* MnFe2NiB2 in Fmm2, +5.4% shear strain between [100] and [010]: DFT (PBEsol) magnetic moment 0.9 μB/atom
* Co in Fm3̄m, no. 225: DFT-LDA magnetic moment 1.5 μB/atom [measured: saturation moment per atom = 1.7 μB (fcc, approximate value)]
* CaCdCoAs₂ in I4̄m2, no. 119: r2SCAN meta-GGA magnetic moment 0.0 μB/atom
* NaMo₂O₄ in Fd3̄m, no. 227: DFT-LDA (remark: not the ground state) magnetic moment 0.4 μB/atom
* FePt₂Ni in P4/mmm, no. 123: DFT (PBE) magnetic moment 1.2 μB/atom
* Eu₂OSe in R3̄m, no. 166: r2SCAN+rVV10 magnetic moment 3.5 μB/atom
* MnZnSe₂ in R3m, no. 160: DFT (PBE) (remark: not the ground state) magnetic moment 1.2 μB/atom
* Cr₂Te₃ in R3̄, no. 148, +3.6% [0001] uniaxial strain: HSE06 hybrid DFT magnetic moment 0.0 μB/atom [measured: unstrained Cr2Te3 (P-31c): net moment = 0.8 μB/atom (from magnetisation measurements)]